{"compound": "BiSbSe2Te", "system": "two-dimensional structure, double layer, interlayer rotation 180°, Se–Se eclipsed across the interface", "method": "PET-MAD-S 1.6+D3(BJ) (machine-learned potential)", "bilayer binding energy [J/m^2]": 0.176}
{"compound": "hexagonal AgBaAs", "space_group": "P63/mmc, No. 194", "method": "PBEsol", "formation enthalpy [eV/atom]": -0.81}
{"compound": "tetragonal RuTiBa2O6", "space_group": "P4/mmm, No. 123", "method": "PBE", "remark": "doubtful: the k-mesh, or the interpolation on it, may be too coarse", "spin polarization near the Fermi level [%]": 3.64, "maximum spin magnetic moment on a single atom [Bohr magnetons]": 0.670}
{"compound": "tetragonal IrAlMo6", "space_group": "P-4m2, No. 115", "system": "superlattice with 2/2 periodicity", "method": "r2SCAN", "ρ_calc [g/cm³]": 10.78, "mean NN distance [angstrom]": 2.542, "unit-cell edge length a [angstrom]": 4.962, "c [angstrom]": 9.945, "avg. distance from Ir to its 12 NNs [angstrom]": 2.781, "avg. distance from Al to its 12 NNs [angstrom]": 2.771}
{"compound": "monoclinic ordered Ta0.5Nb0.5Sb2", "space_group": "P2/c, No. 13", "system": "superlattice with 2/2 periodicity", "method": "PBEsol", "formation enthalpy [eV/atom]": -0.26}
{"compound": "ordered In0.5Ga0.5Se", "system": "two-dimensional structure", "method": "HSEsol", "remark": "doubtful", "electron affinity χ [eV]": 4.19}
{"compound": "monoclinic Ni2BaAs2", "space_group": "C2/m, No. 12", "method": "PBEsol", "calculated bandgap [eV]": 0.00, "lab value": "band gap = 0 eV (a metal, no gap)"}
{"compound": "orthorhombic GaAlIn2AsSb3", "space_group": "Pmm2, No. 25", "system": "superlattice with 1/1 periodicity", "method": "MACE-MPA-0+D3(BJ) (machine-learned potential)", "bulk modulus K [GPa]": 52}
{"compound": "NiPd", "space_group": "P4/nmm", "system": "2 + 2 superlattice", "method": "PBE", "calculated bandgap [eV]": 0.00}
{"compound": "rhombohedral RbYbSSe", "space_group": "R3m, No. 160", "method": "r2SCAN", "N(E) within ~0.4 eV of E_F [states/eV per atom]": 1.346}
{"compound": "monoclinic GaAlCu2Co2As2", "space_group": "Pm, No. 6", "system": "superlattice with 1/1 periodicity", "method": "PBE", "ρ_calc [g/cm³]": 7.225, "mean NN distance [angstrom]": 2.356, "unit-cell edge length a [angstrom]": 5.768, "unit-cell parameter b [angstrom]": 3.344, "c [angstrom]": 5.856, "∠(a, c) of the conventional cell [deg]": 90.31}
{"compound": "orthorhombic W2Nb", "space_group": "Fmmm, No. 69", "method": "MACE-MPA-0 (machine-learned potential)", "cell volume per atom [A^3/atom]": 16.7}
{"compound": "monoclinic Ni2PtIrGeSi3", "space_group": "Pm, No. 6", "system": "superlattice with 2/2 periodicity", "method": "PBEsol", "avg. distance from Pt to its 10 NNs [angstrom]": 2.630, "avg. distance from Ir to its 10 NNs [angstrom]": 2.604}
{"compound": "tetragonal Ru4NbTaTi2", "space_group": "P4/mmm, No. 123", "system": "superlattice with 1/1 periodicity", "method": "MACE-MPA-0 (machine-learned potential)", "C44 [GPa]": 54.03}
{"compound": "TaNb3Bi2P2", "space_group": "Pmm2", "method": "PET-OMAD-S (machine-learned potential)", "bulk modulus K [GPa]": 148}
{"compound": "orthorhombic AuCoFe2", "space_group": "Pmmm, No. 47", "method": "PBE", "formation enthalpy [eV/atom]": 0.08}